formula, space group, system, theory, result, experiment
Cu4AlGa2BS8, C2, -1.5% biaxial strain in the (001) plane, HSE06, computed smallest direct gap 2.851 eV, -
CdInAsTe, "R3m, No. 160", -, HSE06, computed smallest direct gap 0.379 eV; hole mass (harmonic mean over directions) 0.092 m_e, -
ZnSiO3 ilmenite, -, "+3.6% [0001] uniaxial strain, lateral dimensions fixed", PBEsol, computed smallest direct gap 3.631 eV, -
orthorhombic GeSe, -, -, rev-vdW-DF2, computed smallest direct gap 0.864 eV, "smallest direct gap = 1.21 eV (orthorhombic layered, 300 K, photoreflectance)"
C, "C2/m, No. 12", -, HSE06, computed smallest direct gap 5.961 eV, "C (diamond, Fd-3m): smallest direct gap = 7.0 eV (approximate, optical spectrum threshold)"
Bi2OS2, P4/nmm, at 4 GPa, LDA, computed smallest direct gap 0.742 eV, "Bi2OS2 (P4/nmm): optical gap = 0.99 eV (from a Tauc plot that assumes a direct transition, at an unstated temperature, by diffuse reflectance, on a powder)"
Cs3SO4Br, P-43m, -, HSE06, computed smallest direct gap 4.919 eV, -
NiSe5SF2, P1, -, HSE03, computed smallest direct gap 2.024 eV, -
Pb7STe6, "C2/m, No. 12", -, MS0, computed smallest direct gap 0.721 eV, -
CH3SiNO, "Pnma, No. 62", lattice parameters set to CH3GeNO values, HSE06+D3(BJ), computed smallest direct gap 7.172 eV; hole mass (harmonic mean over directions) 2.818 m_e, -
Hf3ZrS5Se3, "P3m1, No. 156", -, HSE03, computed smallest direct gap 1.564 eV, -
NaAlSe2, "I-42d, No. 122", -, HSE12, computed smallest direct gap 3.953 eV; hole mass (harmonic mean over directions) 0.593 m_e, -
Ba2SrIn3Sn3H3, R3, -, MS2, computed smallest direct gap 0.522 eV, -
Ba3GeS4, "P4/mmm, No. 123", -, B3LYP, computed smallest direct gap 2.453 eV; median energy of the optical transitions 5.369 eV, -
ZnSiCl6, R-3, on the lattice of CdSiCl6, HSE06, computed smallest direct gap 3.364 eV, -
Ca2LaAgSe4, "Cmmm, No. 65", -, HSE12s, computed smallest direct gap 2.983 eV, -